[DFT-HSE06] In₂Sb₄O₈BrCl (#139): calculated bandgap = 1.77 eV
[PET-MAD-S 1.6 (machine-learned potential)] B3 AlSb: atomic volume = 29.6 Å³/atom; vs measured: volume 28.86 Å³/atom (diffraction)
[DFT (LDA)] PtNiPb₂O₆ (#146), neutral point defect v_Pb (site 1 of 2), calculated in a cell of 40 atoms (remark: not the ground state): DOS near E_F (about ±0.4 eV) = 0.421 states/eV per atom, spin polarisation near the Fermi level = -25.25 %, total magnetization of the cell = 6.314 Bohr magnetons, largest local magnetic moment (spin contribution) = 1.255 Bohr magnetons
[PET-OMat-S (machine-learned potential)] orthorhombic CaVO₃, (100) facet, 10.6 Å thick: E_surf = 0.93 J m-2